## LaCuAlSi2 (lanthanum copper aluminum silicide) [I-4m2]
HSE06 results
calculated bandgap: 0.00 eV

## chi-WCo3, +3% biaxial strain in (10-10), no Poisson relaxation
HSE06 results
calculated bandgap: 0.00 eV

## LiIrO2 (lithium iridium oxide) [R-3m]
r2SCAN+D3(BJ) results
calculated bandgap: 1.98 eV

## V2TiSiC4 [P3m1], +1.5% uniaxial strain along [0001]
HSE06 results
calculated bandgap: 0.00 eV

## CaTe [Pmmn]
HSE06 results
calculated bandgap: 3.58 eV
measured: CaTe (Fm-3m): optical gap = 4.1 eV

## Y4Zr3ScP4 (yttrium zirconium scandium phosphide) [C2/m]
PBEsol results
calculated bandgap: 0.00 eV

## Cs2Cd2SSe2 [C2/m], (100)-plane biaxial strain: -1%
HSE06 results
calculated bandgap: 2.33 eV

## rutile SnO2, +2.4% strain applied along the [001] axis
WC results
calculated bandgap: 0.77 eV
measured: SnO2 (P42/mnm): band gap = 3.7 eV (n-type)

## Ca2AlAsO6 [Fm-3m]
HSE06 results
calculated bandgap: 4.08 eV

## intermetallic LaAu2ZnGa [I-4m2], fixed SrAu2ZnGa cell
HSE06 results
calculated bandgap: 0.00 eV

## SiAsN [P2_13]
HSE06 results
calculated bandgap: 1.62 eV

## beta-RbCuC2
HSE06 results
calculated bandgap: 3.17 eV

## AlInGa2S4Se2 [P1]
DD-RSH-CAM results
calculated bandgap: 2.10 eV

## NaLi3TiS4 (sodium lithium titanium sulfide) [P-43m]
PBEsol results
calculated bandgap: 2.63 eV

## K3In2Br5 (potassium indium bromide) [I4/mmm], +1.12% shear deformation between [110] and [001]
r2SCAN+SOC results
calculated bandgap: 2.03 eV

## Ba2LaTaO6 (barium lanthanum tantalum oxide) [R-3]
r2SCAN results
calculated bandgap: 4.21 eV

## YRu2GaSi [I4mm]
PBEsol results
calculated bandgap: 0.00 eV

## Ga2Al2N3P [Cmm2]
HSE06 results
calculated bandgap: 0.84 eV

## RbCdIrCl6 (rubidium cadmium iridium chloride) [P312]
HISS results
calculated bandgap: 4.73 eV

## Y2SSe2 [Immm]
HSE12 results
calculated bandgap: 2.21 eV

## CaSnZnSb2 (calcium tin zinc antimonide) [Cmc2_1]
HSE03 results
calculated bandgap: 0.00 eV

## TeSe2 [C2]
HSE06+D3 results
calculated bandgap: 1.63 eV

## Sr2SiF8 [C2/m], +1% strain applied along the [001] axis
r2SCANh results
calculated bandgap: 8.64 eV

## MgC2 (magnesium carbide) [P4_2/mnm]
optB88-vdW results
calculated bandgap: 2.50 eV